Simulation summary

r²SCAN gives KAuSn [I4/mmm] a K0 of 27 GPa.

HSE06 predicts that rhombohedral YOF (remark: or more) has a largest principal hole effective mass (HSE06) of 50 m_e.

r²SCAN predicts that V₄GaC₃ [P6₃/mmc] has an average volume per atom of 10 Å^3/atom.

r²SCAN predicts that Ti₂NbSi₂ [P4/mbm] has a heat of formation of -0.8 eV per atom.

HSE06 gives HgMoO₄ [C2/c] a theoretical lowest direct bandgap of 3.84 eV and a theoretical E_gap with SO coupling of 3.53 eV.

r²SCAN gives ScAl₃N₄ [Amm2] a static εr of 9. Measurements on Sc0.25Al0.75N (alloy, wurtzite, P63mc) find a static permittivity of 22 (film, along c, 300 K, capacitance-voltage).

a photodiode's simulation (drift-diffusion, with HSE06's gap and AMSET on r2SCAN's bands) gives arsenopyrite-type RuAsS (wavelength: 355, thickness: 2000, diameter: 50, bias: 3, gap: HSE06, bands: semilocal) a photodiode f_3dB of 2.32 GHz, a photodiode quantum efficiency (QE) at 355 nm of 100 %, a bandwidth × quantum efficiency of 2.32 GHz and a saturation current density J_sat of 218.6 A/cm².

r²SCAN predicts that La₄SiO₂ [Cmcm] has a heat of formation of -2.0 eV per atom.

linear response in r2SCAN predicts that pyrite-type PdSb₂ has a λ of 0.29.

r²SCAN predicts that In₁₁Se₁₆ [P4̄m2] has a width of the hyperbolic energy window of 0.00 eV, a C* of 5, a L* of 59, a CIELAB red–green component of 0.00, a CIELAB b* of -5 and a plasma energy (minimum over polarisation directions) of 1.63 eV.

r²SCAN predicts that the (110) surface plane of Ga₂GeSe [I4̄2d] has an ionization energy of 5.1 eV.

r2SCAN+rVV10 predicts that Sn₂SiTe₆ [C2/c] has a r2SCAN Boltzmann-transport lattice thermal conductivity κl along the best-conducting direction at 300 K of 0.66 W/mK.